Simulation summary

Within DFT-HSE06, Ni-site Zn (Zn_Ni) in wolframite-type nickel molybdate (1 in 4) (remark: not the ground state) is found to have a computed largest Eg near the Fermi energy of 3.190 eV, a computed energy gap between occupied and unoccupied states of 3.190 eV, a net magnetic moment of the simulation cell (spin only) of 6 Bohr magnetons and a largest atomic spin magnetic moment of 1.735 Bohr magnetons. In the lab, undoped NiMoO4 (P2/c) shows a band gap of 1.7 eV (polycrystal, 295 K, optical reflectance edge).

Zn-site As (As_Zn) (site 2 of 2) in 4H-zinc sulfide (space group P6_3mc, #186) (1 in 16) was studied in DFT-HSE06, where its computed largest Eg near the Fermi energy equals 1.443 eV, its computed energy gap between occupied and unoccupied states equals 0.000 eV, its net magnetic moment of the simulation cell (spin only) equals 1 Bohr magnetons and its largest atomic spin magnetic moment equals 0.325 Bohr magnetons. As measured, undoped ZnS (4H, P63mc) has a band gap of 3.85 eV.

Ag2AuGaF6 (space group C2/m, #12) was studied in TASK, where its computed largest Eg near the Fermi energy equals 2.267 eV and its computed energy gap between occupied and unoccupied states equals 2.267 eV.

S-site I (I_S) in RbTlS (space group P3m1, #156) (1 in 9) was studied in r2SCAN+rVV10, where its computed largest Eg near the Fermi energy equals 1.752 eV and its computed energy gap between occupied and unoccupied states equals 0.000 eV.

Within DFT-HSE06, a neutral P vacancy in AlPO4 (space group Cmcm) (48-atom cell) is found to have a computed largest Eg near the Fermi energy of 3.344 eV, a computed energy gap between occupied and unoccupied states of 2.813 eV, a net magnetic moment of the simulation cell (spin only) of 5 Bohr magnetons and a largest atomic spin magnetic moment of 1.286 Bohr magnetons. As measured, undoped AlPO4 (phase not stated) has an optical gap of 8.1 eV.

Within GW (G0W0 from r2SCAN), SiP2O7 (space group P21/c) is found to have a computed largest Eg near the Fermi energy of 8.839 eV and a computed energy gap between occupied and unoccupied states of 8.839 eV.

La-site Sc (Sc_La) (site 4 of 4) in Ba3La4O9 (space group R3, #146) (1 in 8) was studied in DSH, where its computed largest Eg near the Fermi energy equals 5.737 eV and its computed energy gap between occupied and unoccupied states equals 5.737 eV.

LiSc2BiO6 (space group R3) was studied in DFT-PBEsol (remark: doubtful), where its computed largest Eg near the Fermi energy equals 2.341 eV.

Within GFN1-xTB (tight binding), Ti3GeO8 (space group P2) is found to have a computed largest Eg near the Fermi energy of 1.918 eV and a computed energy gap between occupied and unoccupied states of 1.918 eV.

Within SCAN0, As substituting for Sb in Ca3NSb (space group P63/mmc) (1 in 6) is found to have a computed largest Eg near the Fermi energy of 2.081 eV and a computed energy gap between occupied and unoccupied states of 2.081 eV.

Within DFT-r2SCAN, Ga-site Si (Si_Ga) in GaB4As5 (space group Cm, #8) (1 in 5) is found to have a computed largest Eg near the Fermi energy of 0.676 eV and a computed energy gap between occupied and unoccupied states of 0.000 eV.

Within DFT-r2SCAN, a neutral Li interstitial in Ca6GeO8 (space group Fm-3m) (30-atom cell) is found to have a computed largest Eg near the Fermi energy of 1.881 eV and a computed energy gap between occupied and unoccupied states of 0.174 eV.

Ca3Mn6S2I16 (space group Cm, #8) (middle pair) was studied in DFT (LDA), where its computed largest Eg near the Fermi energy equals 0.591 eV and its computed energy gap between occupied and unoccupied states equals 0.000 eV.

O-site As (As_O) (site 2 of 2) in NaHgPO4 (space group Cmcm, #63) (1 in 16) was studied in GAM, where its computed largest Eg near the Fermi energy equals 0.881 eV and its computed energy gap between occupied and unoccupied states equals 0.881 eV.

Within DFT-HSE06, a neutral Te-on-Zn antisite (Te_Zn) (site 5 of 8) in Zn8S5Se2Te (space group P3m1, #156) (48-atom cell) is found to have a computed largest Eg near the Fermi energy of 0.523 eV, a computed energy gap between occupied and unoccupied states of 0.523 eV, a net magnetic moment of the simulation cell (spin only) of 0.000 Bohr magnetons and a largest atomic spin magnetic moment of 0.000 Bohr magnetons.

Within DFT-HSE06, MgMnCr4Se8 (space group F-43m, #216) is found to have a computed largest Eg near the Fermi energy of 1.257 eV, a computed energy gap between occupied and unoccupied states of 1.257 eV and a largest atomic spin magnetic moment of 4.449 Bohr magnetons.

Within r2SCAN+rVV10, CaZr2TeO8 (space group Cmmm, #65) is found to have a computed largest Eg near the Fermi energy of 2.787 eV and a computed energy gap between occupied and unoccupied states of 2.787 eV.

Lu-site La (La_Lu) in zircon-type lutetium orthovanadate (space group I4_1/amd, #141) (1 in 6) was studied in DFT-HSE06, where its computed largest Eg near the Fermi energy equals 4.578 eV and its computed energy gap between occupied and unoccupied states equals 4.578 eV. As measured, undoped LuVO4 (I41/amd) has a band gap of 3.76 eV (optical absorption).

Within SCAN, SnSi9 (space group I-4, #82) is found to have a computed largest Eg near the Fermi energy of 0.829 eV and a computed energy gap between occupied and unoccupied states of 0.829 eV.

Se substituting for O (site 1 of 2) in SiO2 (space group Ibam) (4.17% Se) was studied in DFT-r2SCAN, where its computed largest Eg near the Fermi energy equals 4.696 eV and its computed energy gap between occupied and unoccupied states equals 4.696 eV. In the lab, undoped SiO2 (quartz, P3121) shows a band gap of 9.0 eV (approximate).

Within DD-RSH-CAM, Al-site Si (Si_Al) (site 2 of 2) in Al4TiGeO10 (space group Amm2, #38) (25% Si) (remark: doubtful) is found to have a computed largest Eg near the Fermi energy of 4.106 eV, a net magnetic moment of the simulation cell (spin only) of 0.500 Bohr magnetons and a largest atomic spin magnetic moment of 0.389 Bohr magnetons.

As substituting for P (site 5 of 5) in In4Al2P5Sb (space group P1) (1 in 10) was studied in DFT-HSE06, where its computed largest Eg near the Fermi energy equals 1.248 eV and its computed energy gap between occupied and unoccupied states equals 1.248 eV.

Within DFT-HSE06, Sn2Ge2AsO7 (space group Cm, #8) (middle pair) is found to have a computed largest Eg near the Fermi energy of 0.389 eV and a computed energy gap between occupied and unoccupied states of 0.131 eV.

I-site S (S_I) (site 1 of 3) in CsBe2I5 (space group C2, #5) (1 in 20) was studied in TM, where its computed largest Eg near the Fermi energy equals 3.658 eV and its computed energy gap between occupied and unoccupied states equals 0.523 eV.

Within GW (G0W0 from r2SCAN), Rb2KInF6 (space group I4/m, #87) is found to have a computed largest Eg near the Fermi energy of 9.298 eV and a computed energy gap between occupied and unoccupied states of 9.298 eV.

Cu-site Ag (Ag_Cu) in Cu2CdSiSe2Te2 (space group Fmm2, #42) (25% Ag) was studied in DD-r2SCANH+SOC, where its computed largest Eg near the Fermi energy equals 1.070 eV and its computed energy gap between occupied and unoccupied states equals 1.070 eV.

Within DFT-PBEsol, LiMgFeO3 (space group C2, #5) is found to have a computed largest Eg near the Fermi energy of 0.467 eV and a computed energy gap between occupied and unoccupied states of 0.467 eV.

Within GLLB-SC, yttrium oxyorthogermanate (space group C2/c, #15) is found to have a computed largest Eg near the Fermi energy of 7.369 eV and a computed energy gap between occupied and unoccupied states of 7.369 eV.

Sb2Se2Te (space group R3m, #160) was studied in rVV10, where its computed largest Eg near the Fermi energy equals 0.320 eV and its computed energy gap between occupied and unoccupied states equals 0.320 eV.

Within DFT-HSE06, Sn-site Li (Li_Sn) in CdI2-type tin diselenide (1 in 9) is found to have a computed largest Eg near the Fermi energy of 0.682 eV and a computed energy gap between occupied and unoccupied states of 0.000 eV. In experiments on undoped SnSe2 (P-3m1), the band gap is 1.02 eV.

In-site Mn (Mn_In) in TlSe-type InGaTe2 (space group I4/mcm, #140) (1 in 8) was studied in DFT-HSE06 (remark: doubtful: the moment doesn't fit the electron count, so bands are partly filled on this k-mesh), where its computed largest Eg near the Fermi energy equals 0.253 eV, its computed energy gap between occupied and unoccupied states equals 0.000 eV, its net magnetic moment of the simulation cell (spin only) equals 5.75 Bohr magnetons and its largest atomic spin magnetic moment equals 5.223 Bohr magnetons.

magnesium boron nitride (space group P4/mmm, #123) was studied in HISS, where its computed largest Eg near the Fermi energy equals 2.033 eV and its computed energy gap between occupied and unoccupied states equals 2.033 eV.